{"formula": "mercury molybdenum oxide (Hg₂MoO₄)", "sg": "P2/c", "xc": "r2SCAN+U+rVV10", "ρ_calc [g/cc]": 7.15, "decomposition energy (negative if stable) [meV per atom]": 54}
{"formula": "tin telluride (SnTe₂)", "sg": "P-3m1", "xc": "r²SCAN", "V/N [A^3/atom]": 34.3}
{"formula": "strontium aluminum nitride (Sr₃AlN)", "sg": "Pm-3m", "xc": "r²SCAN", "heat of formation [eV atom⁻¹]": -0.40}
{"formula": "KNa₂BN₂", "sg": "I4/mmm", "xc": "HSE06", "theoretical Eg [eV]": 3.06}
{"formula": "(C₃H₇N₆)₂Cl₂·H₂O", "sg": "Cmc2₁", "experimental value": "volume = 9.78 Å³/atom (210 K, diffraction)", "xc": "r2SCAN+D4", "V/N [A^3/atom]": 9.4}
{"formula": "sodium barium nickel hydride (NaBaNiH₃)", "sg": "P6₃/mmc", "xc": "HSE06", "theoretical Eg [eV]": 2.03}
{"formula": "zinc sulfide (Zn₃S₄)", "sg": "C2/c", "xc": "r²SCAN", "V/N [A^3/atom]": 20.2}
{"formula": "Ga₂AsSeBr", "sg": "Pmn2₁", "xc": "HSE06", "heat of formation [eV atom⁻¹]": -0.69}